Calculations on corundum-type Ti2O3 with revPBE yield a longitudinal speed of sound of 8.39 km/s, a transverse speed of sound of 4.37 km/s and a Debye temperature of 660 K. Measurements on it find a longitudinal speed of sound of 8.523 km/s (α-Al2O3 type, 300 K, Hill average of single-crystal constants, ultrasonic pulse), a transverse speed of sound of 4.529 km/s (α-Al2O3 type, 300 K, Hill average of single-crystal constants, ultrasonic pulse) and a Debye temperature of 674 K (calorimetric, specific heat).
With r²SCAN, we obtain for La3Si2 in P4/mbm an energy of formation of -0.70 eV per atom.
Calculations on L12 FeNi3 in Pm-3m with HSE06 yield a net moment of 1.52 μB per atom. When it is measured, the saturation moment per atom is 1.22 μB (single crystal, 300 K, atomically ordered, volume magnetization).
With SCAN, we obtain for SrCd2Sb2 in P-3m1 an energy of formation of -0.58 eV per atom.
Calculations on BIBO (BiB3O6) with RPBE (remark: it relaxed far from the starting structure) yield a lattice constant a of 6.852 Å, a lattice constant b of 5.798 Å, a lattice constant c of 6.821 Å and a cell angle β of 103.86 degrees. Experiment gives it a = 7.12, b = 4.995, c = 6.508 Å (four-circle X-ray diffraction, on the paper's own axes).
With HSE06+D3, we obtain for Na2W2O7 in Cmce (remark: D3 may have made this false) a volume of 14.0 Å³ per atom. In experiments on it, the volume is 14.36 Å³/atom (diffraction).
With CAM-B3LYP, we obtain for InSb2S4Cl in C2/m (after r2SCAN+rVV10 structural relaxation) a computed band gap of 4.72 eV. As measured, it has a band gap of 1.8 eV (UV-vis diffuse reflectance).
With PBE, we obtain for AuSe in C2/m a volume of 28.4 Å³ per atom. When it is measured, the volume is 23.02 Å³/atom (diffraction).
Calculations on Ga2Sn2S5 in Pna2_1 (r²SCAN-relaxed geometry) with HISS yield a computed band gap of 2.57 eV. Experiment gives Ga2Sn2S5 (orthorhombic) a band gap of 2.14 eV.
With LAK, we obtain for SbTeI in C2/m a lattice constant a of 14.380 Å, a lattice constant b of 4.389 Å, a lattice constant c of 9.826 Å and a cell angle β of 129.16 degrees. Measurements on it find a = 13.698, b = 4.229, c = 9.191 Å (monoclinic, single crystal, single-crystal XRD, on the paper's own axes).
With G0W0 from r2SCAN, plus r2SCAN's shift by spin-orbit coupling, we obtain for diamond-cubic Ge in Fd-3m (on the r2SCAN structure) a computed least direct gap of 0.68 eV.
Calculations on V2AlC MAX phase with r²SCAN yield a longitudinal speed of sound of 8.66 km/s, a transverse speed of sound of 5.29 km/s and a Debye temperature of 763 K. As measured, it has a longitudinal speed of sound of 7.989 km/s (polycrystal, ultrasonic speeds of sound), a transverse speed of sound of 4.913 km/s (polycrystal, ultrasonic speeds of sound) and a Debye temperature of 696 K (polycrystal, from elastic constants, ultrasonic speeds of sound).
With PBE+D3, we obtain for EuPd2Si2 in I4/mmm (remark: in its own antiferromagnetic order) a net moment of 0.00 μB per atom.
Calculations on cubic ZrW2O8 in P2_13 with r²SCAN yield an elastic constant C33 of 155 GPa, an elastic constant C44 of 27.4 GPa and an elastic constant C66 of 27.4 GPa. In the lab, it shows a C44 of 27.4 GPa (alpha, cubic, 300 K, resonant ultrasound).
Calculations on TlInP2Se6 in P-1 with revTPSS yield a lattice constant a of 6.492 Å, a lattice constant b of 7.777 Å, a lattice constant c of 12.200 Å, a cell angle α of 101.75 degrees, a cell angle β of 93.55 degrees and a cell angle γ of 111.70 degrees.
With LC-ωPBE, we obtain for tetragonal CsAuCl3 perovskite (after r2SCAN+rVV10 structural relaxation) a computed band gap of 5.13 eV.
Calculations on filled skutterudite LaFe4Sb12 with AM05 yield an isotropic shear modulus of 61.6 GPa, an isotropic Young's modulus of 153 GPa, an isotropic Poisson's ratio of 0.239, an elastic constant C11 of 214 GPa, an elastic constant C12 of 39.3 GPa and an elastic constant C13 of 39.3 GPa. Experimentally, it has a shear modulus of 57 GPa (skutterudite, 298 K, 99% dense), a Young's modulus of 141 GPa (ultrasound and nanoindentation) and a Poisson's ratio of 0.23 (skutterudite, 298 K, 99% dense).
Calculations on hcp Ho with RPBE yield a volume of 32.8 Å³ per atom. In experiments on it, the volume is 31.12 Å³/atom (diffraction).
Calculations on antifluorite Mg2Pb with r2SCAN+D4 yield an isotropic shear modulus of 33.6 GPa, an isotropic Young's modulus of 80.1 GPa, an isotropic Poisson's ratio of 0.191, an elastic constant C11 of 81.6 GPa, an elastic constant C12 of 24.1 GPa and an elastic constant C13 of 24.1 GPa. When it is measured, the shear modulus is 28.3 GPa, the Young's modulus is 68.2 GPa, the Poisson's ratio is 0.21, the C11 is 71.7 GPa and the C12 is 22.1 GPa.
Calculations on CsTbCdSe3 in Cmcm with AM05 yield a volume of 31.7 Å³ per atom. As measured, it has a volume of 31.23 Å³/atom (153 K, diffraction).
Calculations on chalcopyrite CuFeS2 with r2SCANh (remark: without LO-TO splitting) yield a top optical phonon of 362 cm⁻¹.
Calculations on Ba2V2Te2O11 in P21/m with BEEF-vdW yield a lattice constant a of 7.717 Å, a lattice constant b of 7.819 Å, a lattice constant c of 9.821 Å and a cell angle β of 94.02 degrees.
With PBE, we obtain for ferberite (FeWO4) in P2/c a spin moment of Fe of 3.32 μB. Measurements on FeWO4 (P2/c) find an ordered moment of 4.75 μB (for Fe, 30 K, neutron powder diffraction).
With BEEF-vdW, we obtain for Li2GeO3 in Cmc2_1 an elastic constant C33 of 132 GPa, an elastic constant C44 of 52.0 GPa and an elastic constant C66 of 38.6 GPa.
With PBEsol, we obtain for L12 Pd3Sn in Pm-3m a volume of 15.7 Å³ per atom. As measured, it has a volume of 15.61 Å³/atom (diffraction).
Calculations on Cs2CuCl4 in Pnma with r2SCANh yield an energy of formation of -1.69 eV per atom.
With BEEF-vdW, we obtain for SmAlO3 perovskite an elastic constant C33 of 364 GPa, an elastic constant C44 of 137 GPa and an elastic constant C66 of 144 GPa.
With MS2, we obtain for Cs in Im-3m a lattice constant a of 6.225 Å. As measured, it has a = 6.16 Å (bcc, 293 K).
Calculations on Mo with PBEsol yield a bulk modulus of 282 GPa. Measurements on it find a bulk modulus of 264 GPa (bcc).
With vdW-DF2, we obtain for anti-NiAs-type CrH an isotropic shear modulus of 130 GPa, an isotropic Young's modulus of 325 GPa, an isotropic Poisson's ratio of 0.249, an elastic constant C11 of 369 GPa, an elastic constant C12 of 148 GPa and an elastic constant C13 of 128 GPa.
With PBE+D3, we obtain for ErPdSb in F-43m an elastic constant C33 of 160 GPa, an elastic constant C44 of 53.1 GPa and an elastic constant C66 of 53.1 GPa.
With r²SCAN, we obtain for layered Cs3Sb2I9 a lattice constant a of 8.541 Å and a lattice constant c of 10.513 Å. As measured, it has a = 8.407, c = 10.399 Å (layered polymorph, 300 K, powder XRD).